First-principles data

crystal & symmetry & system & theory & cell volume per atom [A^3/atom] & experimental value \\
\hline
GaAlSb$_2$ & #156 & - & DFT-PBEsol & 29 & - \\
AlB$_5$N$_6$ & #155 & uniaxial strain ε = +0.8% along [11$\bar{2}$0] & PBE+D3(BJ) & 10 & - \\
chromium mononitride & #139 & P = 2.5 GPa & MACE-MPA-0 (machine-learned potential) & 9 & CrN (Fm-3m) at ambient pressure: volume 8.92 Å³/atom (diffraction) \\
hexagonal gadolinium(III) oxide & #164 & uniaxial strain ε = -1.5% along [1$\bar{1}$00] & DFT-PBEsol & 14 & unstrained Gd2O3 (Ia-3): volume 15.80 Å³/atom (293 K, diffraction) \\
DyCoHg3 & Pm-3m & - & DFT-PBE & 21 & - \\
CaSrTi2O6 & P4mm & - & SevenNet-l3i5 (machine-learned potential) & 12 & - \\
SnWSeTe3 & P3m1 & - & DFT (LDA) & 26 & - \\
CePbAl$_2$O$_6$ & #155 & under biaxial strain of -3.6% in the (0001) plane & SevenNet-l3i5 (machine-learned potential) & 11 & - \\